Sr2CuInO3S (P4/nmm): calculated and measured properties

### Lattice constant a
| source | value | notes |
|---|---|---|
| experiment | 4.092 Å | powder XRD |
| r2SCAN | 4.096 Å | calculated |
| HSE06 | 4.092 Å | calculated |

### Band gap
| source | value | notes |
|---|---|---|
| experiment | 2.29 eV | powder, diffuse reflectance |
| r2SCAN | 1.19 eV | calculated |
| M06-SX | 2.37 eV | calculated |
| SG4 | 0.79 eV | calculated |
| vdW-DF-cx | 0.68 eV | calculated |
| PBEsol | 0.74 eV | calculated |
| r2SCAN+D3(BJ) | 1.19 eV | calculated |
| PBEsol+U | 1.22 eV | calculated |
| DSH | 3.02 eV | calculated |
| HSE06 | 2.00 eV | calculated |
| GW (G₀W₀@r2SCAN) | 1.75 eV | calculated |
| vdW-DF3-opt1 | 0.80 eV | calculated |
| evGW0@r2SCAN | 1.92 eV | calculated |
| HISS+SOC | 2.75 eV | calculated |
| LDA+U | 0.90 eV | calculated |

### Lattice constant c
| source | value | notes |
|---|---|---|
| experiment | 15.528 Å | powder XRD |
| r2SCAN | 15.54 Å | calculated |
| HSE06 | 15.55 Å | calculated |